formula & symmetry & lab value & theory & volume [Å³/atom] \\
\hline
double perovskite Ba$_2$NiMoO$_6$ & - & volume = 13.03 Å³/atom (diffraction) & HSE06 & 13.0 \\
Ba2CoReO6 & Fm-3m & - & r2SCAN & 13.1 \\